crystal & symmetry & case & functional & result & expt. \\
\hline
B$_{2}$Pt$_{3}$Sr & P6/mmm & - & DFT (r2SCAN) & magnetization M 0.0 μB/atom & - \\
AlCuP$_{2}$Se$_{6}$ & R3 & - & hybrid DFT (HSE06) & calculated E$_{g}$ 2.4 eV & - \\
CsRbSe & P41 & - & hybrid DFT (HSE06) & calculated minimum vertical gap between the valence and conduction bands 2.22 eV & - \\
β-lead phosphate & - & - & hybrid DFT (HSE06) & calculated minimum vertical gap between the valence and conduction bands 4.78 eV & - \\
KSnP & P-3m1 & - & hybrid DFT (HSE06) & calculated E$_{g}$ 1.3 eV & - \\
EuThRh2H6 & Fm-3m & - & DFT (r2SCAN) & crystallographic density D$_{x}$ 9.43 g/cc; E$_{compound}$ − E$_{competing}$ phases 64 meV per atom; atomisation energy per atom 3.85 eV per atom; N(E$_{F}$) 0.31 per eV per atom & - \\
CeLiNi & Pnma & - & DFT (r2SCAN) & crystallographic density D$_{x}$ 5.90 g/cc; atomisation energy per atom 3.49 eV per atom; N(E$_{F}$) 1.092 per eV per atom & - \\
CsF$_{3}$Ge & R3m & - & DFT (r2SCAN) & crystallographic density D$_{x}$ 4.09 g/cc; atomisation energy per atom 4.06 eV per atom & - \\
As$_{2}$MgMn$_{2}$ & P$\bar{3}$m1 & - & DFT (r2SCAN) & volume 20 Å^3/atom & - \\
FeGeRhRu & F$\bar{4}$3m & - & DFT (r2SCAN) & volume 13 Å^3/atom & - \\
O$_{3}$RbW & Pm$\bar{3}$m & - & DFT (r2SCAN) & bulk modulus 220 GPa & - \\
CoS$_{4}$Ti$_{2}$ & Fd$\bar{3}$m & - & DFT (PBEsol) & volume 17 Å^3/atom & - \\
CoCs$_{3}$FeO$_{5}$ & Pc & - & r2SCAN+rVV10 & maximum atomic magnetic moment μ$_{max}$ 3.24 Bohr magnetons; magnetization 0.00 T; E(lowest non-FM order) − E(FM) -406 meV per magnetic atom & - \\
InNbO$_{3}$ & I$\bar{4}$2d & - & DFT (r2SCAN) & volume 15 Å^3/atom & - \\
K2Ra2V3F12 & R-3m & - & r2SCAN+rVV10 & ΔH$_{f}$ -3.4 eV per atom & - \\
LiO$_{5}$V$_{4}$ & I4/m & - & r2SCAN+U & ΔH$_{f}$ -2.3 eV per atom & - \\
LiScSi & F-43m & - & r2SCAN+rVV10 & ΔH$_{f}$ -0.4 eV per atom & - \\
AlCrS$_{4}$V & Pmc2$_{1}$ & - & DFT (r2SCAN) & maximum atomic magnetic moment μ$_{max}$ 2.78 Bohr magnetons; magnetization 0.00 T; E(lowest non-FM order) − E(FM) -97 meV per magnetic atom & - \\
KMnF$_{4}$ (potassium tetrafluoromanganate(III)) & Fdd2 & - & DFT (r2SCAN) & volume 14 Å^3/atom & KMnF4 (P21/c): volume 14.15 Å³/atom (293 K, diffraction) \\
Be$_{2}$CdNi$_{2}$ & I4/mmm & NM calculation & DFT (r2SCAN) & shear modulus 61 GPa; Young's modulus 162 GPa & - \\
Gd2HgO4 & C2/m & - & DFT (r2SCAN) & ΔH$_{f}$ -2.8 eV per atom & - \\
Se$_{5}$SnTh$_{2}$ & Amm2 & - & hybrid DFT (HSE06) & calculated E$_{g}$ 0.0 eV & - \\
BrF$_{3}$Si & Aem2 & - & hybrid DFT (HSE06) & calculated minimum vertical gap between the valence and conduction bands 6.74 eV & - \\
Cl$_{3}$RbV & P6$_{3}$/mmc & - & hybrid DFT (HSE06) & calculated E$_{g}$ 4.4 eV & - \\
BiTeI (bismuth telluroiodide) & P3m1 & - & r2SCAN+rVV10 & crystallographic density D$_{x}$ 6.68 g/cc; E$_{compound}$ − E$_{competing}$ phases -31 meV per atom; atomisation energy per atom 2.58 eV per atom & density 6.91 g/cm³ \\
Al$_{3}$Hf$_{4}$ & P6/mmm & - & DFT (PBE) & crystallographic density D$_{x}$ 9.77 g/cc; E$_{compound}$ − E$_{competing}$ phases -36 meV per atom; atomisation energy per atom 5.52 eV per atom; N(E$_{F}$) 0.38 per eV per atom & density 9.844 g/cm³ (X-ray) \\
LuAl3Se6 & P622 & - & r2SCAN+rVV10 & calculated E$_{g}$ 3.1 eV & - \\
Rb$_{2}$SnTe$_{5}$ & I4/mcm & - & DFT (r2SCAN) & magnetization M 0.0 μB/atom & - \\
ScCrF5 & C2/c & - & r2SCAN+U & crystallographic density D$_{x}$ 3.08 g/cc; E$_{compound}$ − E$_{competing}$ phases 28 meV per atom & - \\
Co$_{6}$PbY$_{12}$ & Im$\bar{3}$ & - & DFT (r2SCAN) & magnetization M 0.0 μB/atom & - \\
BeCY & P$\bar{6}$m2 & - & DFT (r2SCAN) & calculated E$_{g}$ 0.0 eV & - \\
U2PS & R-3m & - & DFT (r2SCAN) & ΔH$_{f}$ -1.6 eV per atom & - \\